First-principles data

1. Mg2Ge3O8 (C2/m), (100) surface, 9.7 Å film: DFT (PBEsol) CBM depth below vacuum 2.26 eV
2. CaC2-I (I4/mmm), (110) surface, 13.5 Å film: DFT (PBEsol) ionization energy 4.91 eV
3. tetragonal LaC2 (I4/mmm): r2SCAN meta-GGA DOS within ~0.2 eV of E<sub>F</sub> 0.314 states/eV per atom, mean Fermi speed 7.750 10⁵ m/s
4. ordered Ga<sub>0.5</sub>Al<sub>0.5</sub>Bi(11-20) surface (P3m1), 6.7 Å film: DFT (PBEsol) mean nearest-neighbour distance 2.730 Å, extent of the slab's atomic coordinates along the surface normal 5.011 Å, separation of the closest pair of atoms 2.713 Å
5. filled skutterudite SrFe<sub>4</sub>Sb<sub>12</sub>, Ru<sub>Fe</sub>, 25% Ru: revPBE net magnetic moment of the simulation cell (spin only) 1.968 μ_B, maximum local spin moment 0.874 μ_B
6. YScN2 (C2/m): DFT (PBEsol) calculated energy gap between occupied and unoccupied states 0.041 eV
7. ordered Ge<sub>0.75</sub>Si<sub>0.25</sub>(11-20) surface (P3m1), 11.9 Å film, hydrogen-capped: DFT-LDA (remark: doubtful: it includes the strain energy of another functional's geometry) surface energy γ relative to the bulk crystal and gas-phase H<sub>2</sub> 0.141 J/m2
8. FeB-type titanium monosilicide (Pnma): rev-vdW-DF2 DOS within ~0.2 eV of E<sub>F</sub> 0.290 states/eV per atom
9. ordered MoSe<sub>1.5</sub>Te<sub>0.5</sub> (P3m1): r²SCAN+rVV10 calculated widest band gap in the vicinity of the Fermi level 0.674 eV, calculated energy gap between occupied and unoccupied states 0.674 eV [measured: MoSe1.5Te0.5 (alloy, P63/mmc): optical gap = 1.42 eV (1 layer, photoluminescence peak)]
10. ordered MoS<sub>1.5</sub>Se<sub>0.5</sub> (P2/m), 2D sheet, 1 layer: HSE06@PBE calculated VBM–CBM gap 2.23 eV [measured: MoS1.5Se0.5 (alloy, P63/mmc): optical gap = 1.79 eV (1 layer, photoluminescence)]
11. Ru<sub>2</sub>FeSn (Fm-3m): DFT (PBEsol) formation energy 0.00 eV atom⁻¹
12. ordered Ga<sub>1.5</sub>Al<sub>0.5</sub>O<sub>3</sub> (Cm), neutral V<sub>Ga</sub> (site 1 of 3), 30-atom cell: DFT (PBE) net magnetic moment of the simulation cell (spin only) 2.999 μ_B, maximum local spin moment 0.418 μ_B
13. KAg<sub>3</sub> (Pm-3m): DFT (PBE) DOS within ~0.4 eV of E<sub>F</sub> 0.360 states/eV per atom, directionally averaged bare plasma frequency 6.259 eV, (ρλ)_avg over directions 12.60 10⁻¹⁶ Ω m²
14. MgTa2O6 (P42/mnm), (001) surface, 13.8 Å film: HSE06@PBE calculated VBM–CBM gap 4.69 eV [measured: bulk MgTa2O6 (P42/mnm): band gap = 4.28 eV (absorption edge in optical transmission)]
15. Sr2CaTa3O9 (P4/mmm), neutral Ta vacancy (site 1 of 2), 30-atom cell, from the pure elements: DFT-LDA (remark: doubtful: it includes the strain energy of another functional's geometry) E<sub>f</sub> 2.47 eV
16. titanium orthosilicate (F-43m): AM05 (remark: doubtful) effective mass of electrons 3.66 m_0